formula	symmetry	case	functional	remark	result	experiment
Cr3Mo	Fm-3m	-	GGA-PBEsol	-	electronic density of states near the Fermi level (within about 0.4 eV) 0.751 states/eV per atom; isotropic shear modulus μ (Hill approximation) 123.3 GPa; Hill-averaged Young's modulus 322.1 GPa; highest Γ-point phonon frequency of the simulation cell 276.8 cm⁻¹; mixing energy relative to Cr and Mo in the Im-3m structure 64.15 meV atom⁻¹; Poisson's ratio (Voigt–Reuss–Hill average) 0.306	-
CaCd	R-3m	-	r2SCAN+rVV10	-	electronic density of states near the Fermi level (within about 0.4 eV) 0.595 states/eV per atom	-
Mg4Ag3PdSb4	P-43m, #215	-	GGA-PBEsol	doubtful	electronic density of states near the Fermi level (within about 0.4 eV) 0.182 states/eV per atom	-
AlB2-type ZrB2	-	-	GGA-PBEsol	-	electronic density of states near the Fermi level (within about 0.4 eV) 0.093 states/eV per atom; isotropic shear modulus μ (Hill approximation) 240.6 GPa; Hill-averaged Young's modulus 546.7 GPa; elastic tensor component C11 584.5 GPa; elastic tensor component C12 59.00 GPa; elastic tensor component C13 130.5 GPa	shear modulus 220 GPa (ceramic, >95% dense), Young's modulus 503 GPa (hexagonal), C11 567.8 GPa (single crystal, 300 K), C12 56.9 GPa (single crystal, 300 K), C13 121 GPa (hexagonal)
rock-salt TaC	Fm-3m	-	DFT-LDA	-	electronic density of states near the Fermi level (within about 0.4 eV) 0.304 states/eV per atom	-
TiV2B6	R-3m	-	DFT-LDA	-	electronic density of states near the Fermi level (within about 0.4 eV) 0.335 states/eV per atom; isotropic shear modulus μ (Hill approximation) 271.8 GPa; Hill-averaged Young's modulus 626.6 GPa; highest Γ-point phonon frequency of the simulation cell 959.2 cm⁻¹; energy of mixing ΔE_mix (reference states: TiB2 and VB2, both in space group P6/mmm) 3.630 meV atom⁻¹; Poisson's ratio (Voigt–Reuss–Hill average) 0.153	-
CoOs3Al4	Im-3m	-	DFT-LDA	-	electronic density of states near the Fermi level (within about 0.4 eV) 0.659 states/eV per atom; isotropic shear modulus μ (Hill approximation) 121.7 GPa; Hill-averaged Young's modulus 313.8 GPa; highest Γ-point phonon frequency of the simulation cell 395.2 cm⁻¹; energy of mixing ΔE_mix (reference states: OsAl and CoAl, both in space group Pm-3m) 26.32 meV atom⁻¹; Poisson's ratio (Voigt–Reuss–Hill average) 0.289	-
cubic TiC	-	-	GGA-PBEsol	-	electronic density of states near the Fermi level (within about 0.4 eV) 0.160 states/eV per atom; isotropic shear modulus μ (Hill approximation) 187.7 GPa; Hill-averaged Young's modulus 456.9 GPa; elastic tensor component C11 554.1 GPa; elastic tensor component C12 126.5 GPa; elastic tensor component C44 172.1 GPa	shear modulus 186 GPa (face centered cubic), Young's modulus 451 GPa (fcc), C11 500 GPa, C12 113 GPa (NaCl structure), C44 175 GPa (NaCl structure)
HfNbC2	P4/mmm, #123	1 + 1 superlattice	GGA-PBE	-	electronic density of states near the Fermi level (within about 0.4 eV) 0.288 states/eV per atom	-
TaV	Pm-3m, #221	-	GGA-PBEsol	-	electronic density of states near the Fermi level (within about 0.4 eV) 1.525 states/eV per atom; highest Γ-point phonon frequency of the simulation cell 231.9 cm⁻¹; mixing energy relative to V and Ta in the Im-3m structure 24.73 meV atom⁻¹	-
NaCl-type YS	-	-	GGA-PBEsol	-	electronic density of states near the Fermi level (within about 0.4 eV) 0.415 states/eV per atom; isotropic shear modulus μ (Hill approximation) 47.59 GPa; Hill-averaged Young's modulus 124.0 GPa; elastic tensor component C11 265.3 GPa; elastic tensor component C12 24.24 GPa; elastic tensor component C44 22.57 GPa	shear modulus 48.9 GPa (from the elastic constants, on a single crystal), Young's modulus 125.5 GPa (single crystal, isotropic average of ultrasonic single-crystal elastic constants), C11 250 GPa, C12 20 GPa, C44 30 GPa
Ta3V	Fm-3m, #225	-	WC	-	electronic density of states near the Fermi level (within about 0.4 eV) 1.407 states/eV per atom	-
AlIn3	I4/mmm	-	rSCAN	-	electronic density of states near the Fermi level (within about 0.4 eV) 0.410 states/eV per atom	-
ordered Ta0.5Nb0.5Ir3	Fm-3m, #225	-	SCAN	-	electronic density of states near the Fermi level (within about 0.4 eV) 0.347 states/eV per atom	-
ScPb3Se4	Pm-3m, #221	-	GGA-PBE	doubtful	electronic density of states near the Fermi level (within about 0.4 eV) 0.544 states/eV per atom	-
Pd	Fm-3m	-	r²SCAN	doubtful	electronic density of states near the Fermi level (within about 0.4 eV) 1.578 states/eV per atom	-